Crystal	Symmetry	Case	measured	Functional	Remark	Result
InGa5Al2As8	C2	1.5 GPa	-	HSE06	-	lattice constant a 8.059 Å; lattice constant b 11.38 Å; lattice constant c 8.061 Å; density 5.016 g/cm³; mean distance to the nearest neighbour 2.450 Å; shortest distance from Ga to its first shell of neighbours 2.420 Å
Cs2AgGeBr5Cl	I4mm	-	-	LAK	-	density of states within about 0.2 eV of the Fermi level 0.135 states/eV per atom
Ni3Sn	P63/mmc	-	-	LDA	-	density of states within about 0.2 eV of the Fermi level 0.597 states/eV per atom
Ba5Bi4	Cmce	1 GPa	-	HSE06	-	calculated band gap 0.46 eV
cerium fluorosulfide	P4/nmm	-	refractive index 2.03 (at 589 nm, middle principal value)	mTASK	-	reflectance at 589 nm 13.41 %; refractive index at 589 nm 2.155; extinction coefficient at 589 nm 0.039; refractive index at 193 nm 2.433; extinction coefficient at 193 nm 0.570
GaAlP2	Cm	-	-	PBEsol	-	hole mass (harmonic mean over directions) 0.343 m_e
In2PdHg2Cl8	C2/m	-	-	HSE06	doubtful	electron effective mass 1.71 electron masses
Sn6PdSe2	P-62m	-	-	N12	-	density of states within about 0.2 eV of the Fermi level 0.448 states/eV per atom
C7H5P	Pc	1 GPa	-	r2SCAN+rVV10	-	calculated smallest direct gap 3.319 eV
MnFe3PdPt5	Pmm2	-	-	MACE-MPA-0 (machine-learned potential)	not the ground state	lowest optical phonon at the zone centre (negative if imaginary) 42.80 cm⁻¹
hafnium trisulfide	P2_1/m	-	-	rev-vdW-DF2	-	volume 20.2 Å³ per atom
TiTa5NiPt	Pmm2	-	-	HSE06	-	density of states within about 0.2 eV of the Fermi level 0.438 states/eV per atom
V6MnCo	Cmmm	at 5 GPa	-	r2SCAN+rVV10	-	density of states within about 0.4 eV of the Fermi level 0.804 states/eV per atom
KHg2F5	Immm	-	-	PET-MAD-S 1.6 (machine-learned potential)	-	volume 15.5 Å³ per atom
MgSn2As2	Cmc2_1	-	-	r2SCAN-L	-	calculated band gap 0.00 eV
PtZn2Sn	P6_3/mmc	-	-	r2SCAN	doubtful: the k-mesh, or the interpolation on it, may be too coarse	density of states within about 0.2 eV of the Fermi level 0.211 states/eV per atom
Ti2TaV3C4	P-3m1	at 8 GPa	-	MACE-MPA-0 (machine-learned potential)	-	volume 11.3 Å³ per atom
Mg2MnGa3	R-3m	-	-	HSE06	-	calculated band gap 0.00 eV
Pd7Al	I4/mmm	-	-	HSE12	-	density of states within about 0.2 eV of the Fermi level 0.576 states/eV per atom
VCu2	Immm	-	-	PBEsol	-	volume 11.8 Å³ per atom
CaNi3O4	Pm-3n	-	-	SCAN	-	density of states within about 0.4 eV of the Fermi level 0.249 states/eV per atom
Ti3AlN	Pm-3m	-1.5% biaxial strain in the (111) plane	-	PET-OMAD-S (machine-learned potential)	-	volume 13.4 Å³ per atom
TeSO4	C2/c	2 GPa	-	HSE06+D3	-	longest distance from S to its first shell of neighbours 1.431 Å; change in volume -14.50 %
AlB2-type NbB2	P6/mmm	-	-	r2SCAN	-	volume 9.2 Å³ per atom
Rb2AgYF6	Fm-3m	-	-	B3LYP	-	onset of strong absorption (10 per μm) 8.658 eV; reflectance at 589 nm 3.343 %; refractive index at 589 nm 1.448; extinction coefficient at 589 nm 0.000; refractive index at 193 nm 1.550; extinction coefficient at 193 nm 0.018
B20 manganese monosilicide	P2_13	15 GPa	MnSi (P213) at ambient pressure: volume 11.84 Å³/atom (diffraction)	PBEsol	-	volume 10.5 Å³ per atom
Rh2AgCu3	P4/mmm	-	-	HSE06	doubtful; without LO-TO splitting	highest zone-center phonon 228 cm⁻¹
CoSn	Pm-3m	-	-	SevenNet-0 (machine-learned potential)	-	bulk modulus 134 GPa
Co2IrNi3Ga2	P-4m2	-	-	r2SCAN	-	magnetic moment 0.58 μB per atom
Fe3Al2Sn	P-3m1	-	-	HSE12s	-	magnetic moment 1.16 μB per atom
CaNb2S6	C2/m	-1% uniaxial deformation along [100]	-	HSE06	-	calculated band gap 1.70 eV
purple plague (AuAl2)	-	-2% uniaxial deformation along [110]	unstrained AuAl2 (Fm-3m): volume 18.00 Å³/atom (diffraction)	TM	-	volume 17.8 Å³ per atom